DFT results

Task: estimate the optB88-vdW result for Ge3Hf (Cmcm).
Answer: DOS within ~0.2 eV of EF 0.287 states/eV per atom

Q: What does DFT (PBEsol) give for B6Hf2Mg (P6/mmm)?
A: The DOS within ~0.2 eV of EF is 0.160 states/eV per atom, the G_VRH is 213.3 GPa, the VRH-averaged elastic modulus E is 487.2 GPa, the stiffness matrix element C11 is 553.2 GPa, the stiffness matrix element C12 is 80.22 GPa and the stiffness matrix element C13 is 86.08 GPa.

Task: estimate the WC result for K (Im-3m).
Answer: DOS within ~0.2 eV of EF 0.741 states/eV per atom, mean magnitude of the group velocity on the Fermi surface 8.362 10⁵ m/s, G_VRH 1.26 GPa, VRH-averaged elastic modulus E 3.37 GPa, stiffness matrix element C11 3.89 GPa and stiffness matrix element C12 3.21 GPa
Measurements on it find a shear modulus of 1.3 GPa (bcc), a Young's modulus of 3.4 GPa, a C11 of 3.7 GPa (300 K) and a C12 of 3.153 GPa (single crystal).

Task: estimate the DFT-LDA result for Re3S4Se2 (P3m1).
Answer: DOS within ~0.2 eV of EF 0.972 states/eV per atom

Task: estimate the optPBE-vdW result for Co3InMn2 (Cmmm).
Answer: DOS within ~0.2 eV of EF 0.622 states/eV per atom, spin polarization ratio near the Fermi energy 60.90 % and largest on-site spin moment 2.763 Bohr magnetons

Q: What does r²SCAN+rVV10 give for CuTa (P21/m) (with the lattice vectors of TaRh)?
A: The DOS within ~0.2 eV of EF is 0.806 states/eV per atom and the mean magnitude of the group velocity on the Fermi surface is 3.822 10⁵ m/s.

Q: What does DFT (PBEsol) give for B4V (Immm)?
A: The DOS within ~0.2 eV of EF is 0.311 states/eV per atom, the G_VRH is 243.2 GPa, the VRH-averaged elastic modulus E is 560.3 GPa, the Poisson's ratio νH in the Hill approximation is 0.152, the polycrystalline longitudinal sound velocity is 12.09 km/s and the transverse sound velocity vt of the polycrystalline aggregate is 7.745 km/s.

Q: What does DFT (r2SCAN) give for Ag2Ca3Ir2N2Sr (Fmmm)?
A: The DOS within ~0.2 eV of EF is 0.398 states/eV per atom, the G_VRH is 43.16 GPa, the VRH-averaged elastic modulus E is 110.4 GPa, the Poisson's ratio νH in the Hill approximation is 0.278, the polycrystalline longitudinal sound velocity is 4.503 km/s and the transverse sound velocity vt of the polycrystalline aggregate is 2.495 km/s.

Q: What does WC give for In3Mn2Y3 (P-62m)?
A: The DOS within ~0.2 eV of EF is 1.087 states/eV per atom, the spin polarization ratio near the Fermi energy is -30.77 % and the largest on-site spin moment is 3.314 Bohr magnetons.

Q: What does hybrid DFT (HSE06) give for AuGe4 (Ccce) (+2.4% (010) biaxial strain, out-of-plane dimension fixed)?
A: The DOS within ~0.2 eV of EF is 0.356 states/eV per atom, the E(ε) − E(0) is 11.83 meV/atom and the average in-plane stress (σxx + σyy)/2 (tensile > 0) is 3.765 GPa.

Task: estimate the DFT (PBEsol) result for ErIrSi3 (I4mm).
Answer: DOS within ~0.2 eV of EF 1.609 states/eV per atom, spin polarization ratio near the Fermi energy -84.62 % and largest on-site spin moment 2.471 Bohr magnetons

Task: estimate the DFT (PBEsol) result for Co3MoSi4 (R3) (-3% biaxial strain parallel to (10-10)).
Answer: DOS within ~0.2 eV of EF 0.762 states/eV per atom, E(ε) − E(0) 26.85 meV/atom and average in-plane stress (σxx + σyy)/2 (tensile > 0) -12.31 GPa

Task: estimate the optB88-vdW result for RePd5 (Cmmm) (-1.2% biaxial strain in the (001) plane).
Answer: DOS within ~0.2 eV of EF 0.961 states/eV per atom

Q: What does r²SCAN-L give for Al2NiPt4Ru3 (Amm2)?
A: The DOS within ~0.2 eV of EF is 1.038 states/eV per atom.

Q: What does PBEsol+SOC give for Au4W (I4/mmm) (remark: doubtful)?
A: The DOS within ~0.2 eV of EF is 0.516 states/eV per atom.

Q: What does SCAN give for Ag2AuPdSi6 (P2)?
A: The DOS within ~0.2 eV of EF is 0.314 states/eV per atom.

Task: estimate the AM05 result for CaNPt (P42/mmc) (with the lattice vectors of BaPtN).
Answer: DOS within ~0.2 eV of EF 0.315 states/eV per atom

Q: What does hybrid DFT (HSE06) give for AlAuMg3PtY3 (P-6) (remark: doubtful)?
A: The DOS within ~0.2 eV of EF is 0.602 states/eV per atom.

Q: What does mBEEF give for Ge4IrPd2 (P-1)?
A: The DOS within ~0.2 eV of EF is 0.308 states/eV per atom.

Task: estimate the v2-sregTM result for Fe3Ir2Ni5 (P3m1) (+3% axial strain in the [0001] direction).
Answer: DOS within ~0.2 eV of EF 1.163 states/eV per atom, spin polarization ratio near the Fermi energy -29.73 % and largest on-site spin moment 2.656 Bohr magnetons

Task: estimate the hybrid DFT (HSE06) result for A15 Cr3Rh (Pm-3n) (-0.5% biaxial strain parallel to (001)).
Answer: DOS within ~0.2 eV of EF 0.801 states/eV per atom, E(ε) − E(0) 1.119 meV/atom and average in-plane stress (σxx + σyy)/2 (tensile > 0) -3.052 GPa

Q: What does AM05 give for NbPd (P4/mmm)?
A: The DOS within ~0.2 eV of EF is 0.753 states/eV per atom and the mean magnitude of the group velocity on the Fermi surface is 5.257 10⁵ m/s.

Q: What does hybrid DFT (HSE06) give for Pd3Ni3Ge2Si2 (Cm)?
A: The DOS within ~0.2 eV of EF is 0.283 states/eV per atom.

Task: estimate the DFT (r2SCAN) result for NiTa7 (I4/mmm) (under 4.5 GPa).
Answer: DOS within ~0.2 eV of EF 0.683 states/eV per atom